First-principles data

Within PBE+D3(BJ), SbAsP2 in P1 (+4.5% shear strain between [010] and [100]) is found to have an average distance from each atom to its closest neighbor of 2.421 angstrom, a shortest Sb–neighbor distance in the first coordination shell of 2.564 angstrom and a d_max from Sb to its first coordination shell of 2.605 angstrom.

HfNbO4 in P21/m was studied in RPBE (remark: doubtful: it includes the strain energy of another functional's geometry), where its formation enthalpy equals -2.72 eV/atom.

Within DFT (PBE), Li2CuF4 in P21/c is found to have a mean atomic volume of 10.3 Å3/atom.

Within DFT (PBE), ordered Cd0.5Zn0.5O in R3m ((11-20) plane strained biaxially by -0.5%) is found to have a mean atomic volume of 14.5 Å3/atom.

Within DFT (r2SCAN), Hg3S2Te in P3m1 is found to have a calculated energy band gap of 0.00 eV.

Within DFT-LDA, CsNbO3 in Pm-3m is found to have a formation enthalpy of -2.70 eV/atom.

Ga3NPAs in P3m1 (constrained to the Al3NPAs lattice) was studied in PET-OMAD-S (machine-learned potential), where its elastic stiffness c44 equals 38.50 GPa, its Voigt-Reuss-Hill Poisson ratio ν_VRH equals 0.303, its aggregate compressional wave velocity V_P equals 5.412 km/s, its polycrystalline shear wave velocity equals 2.874 km/s and its Debye temperature Θ_D from the average sound velocity equals 368.2 K.

Ir2Sb in Fm-3m was studied in DFT (PBE), where its DOS near E_F (about ±0.2 eV) equals 0.348 states/eV per atom, its average Fermi velocity equals 9.345 10⁵ m/s, its isotropic shear modulus μ (Hill approximation) equals 56.72 GPa, its VRH Young's modulus equals 155.8 GPa, its elastic stiffness c11 equals 295.2 GPa and its elastic stiffness c12 equals 160.4 GPa.

Within DFT (PBE), Sr3TeO6 in R-3 is found to have a harmonic mean of the directional hole effective masses of 2.033 m_e.

NbTiN2 in C2 (constrained to the HfTiN2 lattice) was studied in DFT (PBE), where its calculated energy band gap equals 0.00 eV.

An isolated sheet of WTeSe was studied in DFT (PBEsol), where its ionization potential equals 4.86 eV.

Within TPSS, ordered Mg3Sb1.5As0.5 in R-3m (at 4 GPa) is found to have a mean atomic volume of 25.8 Å3/atom.

MnPtAlSn in F-43m (on the lattice of MnNiAlSn) was studied in DFT (PBEsol), where its total magnetic moment per atom equals 0.86 μ_B/atom.

sodium calcium orthosilicate in I-42m was studied in r2SCAN+rVV10, where its calculated energy band gap equals 4.49 eV.

Within SevenNet-0 (machine-learned potential), PbCdSe2 in R-3m is found to have an isotropic shear modulus μ (Hill approximation) of 19.92 GPa, a VRH Young's modulus of 53.36 GPa, an elastic stiffness c11 of 76.04 GPa, an elastic stiffness c12 of 43.98 GPa, an elastic stiffness c13 of 42.24 GPa and an elastic stiffness c33 of 90.49 GPa.

Fe5Co2PdNi2 in P4/mmm (-1.5% uniaxial strain parallel to [001]) was studied in EAM (force field) (remark: doubtful: it relaxed to a cell whose proportions differ from the given one's by over 8%), where its total energy per atom referenced to zero strain equals 0.341 meV/atom and its uniaxial stress (+ tensile, − compressive) equals -0.650 GPa.

ordered Sn0.5Si0.5O2 in Cmmm was studied in SCAN, where its effective mass of electrons equals 0.29 m_e.

CuPt-ordered AlGaAs2 in R3m was studied in DFT (PBE), where its mean atomic volume equals 23.7 Å3/atom.

manganese telluride in Cmcm (-2% uniaxial strain parallel to [010]) was studied in MACE-MPA-0 (machine-learned potential) (remark: doubtful: it relaxed to a cell whose proportions differ from the given one's by over 8%), where its total energy per atom referenced to zero strain equals 1.373 meV/atom and its uniaxial stress (+ tensile, − compressive) equals -0.921 GPa.

HfZrTi2O8 in I-4 ((001) plane strained biaxially by +1%) was studied in MACE-MPA-0 (machine-learned potential), where its mean atomic volume equals 11.2 Å3/atom.

Within DFT (PBE), Hf3TaNb2C6 in P-3m1 ((11-20) plane strained biaxially by +2.4%) is found to have a DOS near E_F (about ±0.4 eV) of 0.305 states/eV per atom, a total energy per atom referenced to zero strain of 23.71 meV/atom and an average in-plane normal stress (+ tensile, − compressive) of 13.38 GPa.

Within PET-OMat-S+D3(BJ) (machine-learned potential), ordered GaTe0.25Se0.75 in P3m1 ((0001) plane strained biaxially by +1%) is found to have a mean atomic volume of 26.2 Å3/atom.

Pr2MgSnO6 in P4/mmm (at 5 GPa) was studied in DFT (PBEsol), where its DOS near E_F (about ±0.2 eV) equals 1.740 states/eV per atom, its spin polarization near the Fermi level equals 100 % and its maximum atom-resolved spin moment equals 1.917 Bohr magnetons.

In the lab, GaN (P63mc) shows a Young's modulus of 320 GPa, a Poisson's ratio of 0.18 (single crystal, 298 K), a longitudinal speed of sound of 7.799 km/s (single crystal, average of measured single-crystal elastic constants) and a transverse speed of sound of 4.444 km/s (single crystal, average of measured single-crystal elastic constants). In the lab, GaN (hexagonal, P63mc) shows a shear modulus of 121 GPa (Voigt average of measured single-crystal stiffnesses). Within PET-OMat-S (machine-learned potential), gallium nitride in P63/mmc is found to have an isotropic shear modulus μ (Hill approximation) of 77.98 GPa, a VRH Young's modulus of 195.7 GPa, an energy relative to wurtzite of 238.0 meV/atom, a Voigt-Reuss-Hill Poisson ratio ν_VRH of 0.255, an aggregate compressional wave velocity V_P of 6.295 km/s and a polycrystalline shear wave velocity of 3.610 km/s.